DFT results

* RuPt2 [I4/mmm]: DFT-PBEsol mean density of states in a window of roughly ±0.2 eV centred on E$_F$ 1.099 states/eV per atom, ⟨v$_F$⟩ 3.445 10⁵ m/s
* AuTi$_3$ [P4/mmm]: DFT-r2SCAN mean density of states in a window of roughly ±0.2 eV centred on E$_F$ 1.020 states/eV per atom, ⟨v$_F$⟩ 1.985 10⁵ m/s, G$_H$ 51.14 GPa, aggregate Young's modulus Y (VRH) 136.1 GPa, single-crystal elastic constant C11 213.7 GPa, single-crystal elastic constant C12 65.99 GPa
* Pd$_2$SrSiP [I4mm]: r2SCAN+SOC mean density of states in a window of roughly ±0.2 eV centred on E$_F$ 0.418 states/eV per atom
* GaAl$_2$SrSi [I4mm]: LDA+U mean density of states in a window of roughly ±0.2 eV centred on E$_F$ 0.460 states/eV per atom
* WGeSi [P4/mmm]: vdW-DF2 mean density of states in a window of roughly ±0.2 eV centred on E$_F$ 0.261 states/eV per atom, G$_H$ 122.6 GPa, aggregate Young's modulus Y (VRH) 286.6 GPa, single-crystal elastic constant C11 281.2 GPa, single-crystal elastic constant C12 90.06 GPa, single-crystal elastic constant C13 61.00 GPa
* Rh2Cu [I4/mmm]: DFT (LDA) mean density of states in a window of roughly ±0.2 eV centred on E$_F$ 1.346 states/eV per atom, ⟨v$_F$⟩ 3.347 10⁵ m/s
* Pt$_3$Ge [Pm$\bar{3}$m], constrained to the Ni$_3$Ge lattice: LAK mean density of states in a window of roughly ±0.2 eV centred on E$_F$ 0.262 states/eV per atom, ⟨v$_F$⟩ 4.909 10⁵ m/s
* Ti$_2$BaN$_3$ [Immm]: DFT-r2SCAN mean density of states in a window of roughly ±0.2 eV centred on E$_F$ 0.375 states/eV per atom, ħω_p (directional average) 3.131 eV, ρ × λ (directional average) 19.17 10⁻¹⁶ Ω m²
* NiCo$_4$ [Immm], +2.4% biaxial strain parallel to (100): DFT-PBEsol mean density of states in a window of roughly ±0.2 eV centred on E$_F$ 1.119 states/eV per atom, spin polarisation in the vicinity of the Fermi level -72.90 %, max. atomic spin moment m$_s$ 1.728 Bohr magnetons, E(ε) − E(0) 16.59 meV per atom, mean biaxial stress (tension positive) 10.22 GPa
* TiZrV2N4 [P3m1]: BEEF-vdW mean density of states in a window of roughly ±0.2 eV centred on E$_F$ 0.600 states/eV per atom
* HfTi3Zn2 [P4mm]: OFR2 mean density of states in a window of roughly ±0.2 eV centred on E$_F$ 0.897 states/eV per atom
* Ni2B [I4/mcm]: TPSS mean density of states in a window of roughly ±0.2 eV centred on E$_F$ 0.604 states/eV per atom
* Al$_2$NiPd$_3$La$_2$ [P3m1]: OFR2 mean density of states in a window of roughly ±0.2 eV centred on E$_F$ 0.598 states/eV per atom
* MoNb$_5$ [Cmmm], uniaxially strained by -2.4% along [010]: LDA (VWN) mean density of states in a window of roughly ±0.2 eV centred on E$_F$ 1.244 states/eV per atom
* TiAs [P$\bar{6}$m2]: DFT-HSE06 mean density of states in a window of roughly ±0.2 eV centred on E$_F$ 0.207 states/eV per atom, spin polarisation in the vicinity of the Fermi level 18.24 %, max. atomic spin moment m$_s$ 0.716 Bohr magnetons
* Sn$_2$V$_5$Hf [P$\bar{4}$m2]: DFT-PBEsol mean density of states in a window of roughly ±0.2 eV centred on E$_F$ 1.250 states/eV per atom
* PdTe$_5$ [P2/m], under +3.6% shear between [100] and [010]: DFT-PBEsol mean density of states in a window of roughly ±0.2 eV centred on E$_F$ 0.429 states/eV per atom, E(ε) − E(0) 4.257 meV per atom, shear stress τ 1.296 GPa
* Ir [R$\bar{3}$m]: LDA (VWN) mean density of states in a window of roughly ±0.2 eV centred on E$_F$ 1.068 states/eV per atom, ⟨v$_F$⟩ 5.385 10⁵ m/s
* Zn$_2$MgGe$_3$ [Cmmm]: OFR2 mean density of states in a window of roughly ±0.2 eV centred on E$_F$ 0.361 states/eV per atom
* Zr$_2$MgC [R3m]: optB86b-vdW mean density of states in a window of roughly ±0.2 eV centred on E$_F$ 0.706 states/eV per atom, ⟨v$_F$⟩ 2.905 10⁵ m/s
* Au$_3$Fe [Pmmn], constrained to the TaAu$_3$ lattice: DFT (LDA) mean density of states in a window of roughly ±0.2 eV centred on E$_F$ 0.829 states/eV per atom, spin polarisation in the vicinity of the Fermi level -66.59 %, max. atomic spin moment m$_s$ 3.114 Bohr magnetons [observed: unstrained Au3Fe (alloy, Fm-3m): ordered moment 3 μB (for Fe, SQUID magnetometry)]
* TiPt5 [Cmmm], on the lattice of TiRu5: DFT (LDA) mean density of states in a window of roughly ±0.2 eV centred on E$_F$ 0.752 states/eV per atom
* Nb$_2$HfC$_2$N [P3m1]: optB86b-vdW mean density of states in a window of roughly ±0.2 eV centred on E$_F$ 0.317 states/eV per atom
* SnCuHf$_2$ [P4/mmm]: DFT-PBEsol mean density of states in a window of roughly ±0.2 eV centred on E$_F$ 0.787 states/eV per atom, ⟨v$_F$⟩ 3.743 10⁵ m/s, G$_H$ 47.75 GPa, aggregate Young's modulus Y (VRH) 127.0 GPa, single-crystal elastic constant C11 161.3 GPa, single-crystal elastic constant C12 95.03 GPa
* Ag$_2$CuZr [I4/mmm]: BEEF-vdW mean density of states in a window of roughly ±0.2 eV centred on E$_F$ 0.695 states/eV per atom, ⟨v$_F$⟩ 3.457 10⁵ m/s
* CdPt$_3$ [Cmmm]: r2SCAN-L mean density of states in a window of roughly ±0.2 eV centred on E$_F$ 0.811 states/eV per atom, ⟨v$_F$⟩ 4.569 10⁵ m/s
* LaBr$_2$ [R3m]: r2SCAN+D4 (remark: doubtful: the average over energy may be far from the value at the Fermi level itself, and can even change the other way) mean density of states in a window of roughly ±0.2 eV centred on E$_F$ 1.482 states/eV per atom
* AgMgSr$_4$ [P4/mmm]: r2SCAN-L mean density of states in a window of roughly ±0.2 eV centred on E$_F$ 1.097 states/eV per atom
* Sc2ZrN3 [Immm]: DFT-PBEsol mean density of states in a window of roughly ±0.2 eV centred on E$_F$ 0.186 states/eV per atom
* IrZr$_5$ [Cmmm]: WC mean density of states in a window of roughly ±0.2 eV centred on E$_F$ 1.504 states/eV per atom
* In$_2$Cu$_4$La [I4/mmm], constrained to the LaPd$_4$In$_2$ lattice: r2SCAN+SOC mean density of states in a window of roughly ±0.2 eV centred on E$_F$ 0.367 states/eV per atom
* Cu$_2$Sn$_2$AsBiSb$_2$ [C2]: DFT-r2SCAN mean density of states in a window of roughly ±0.2 eV centred on E$_F$ 0.145 states/eV per atom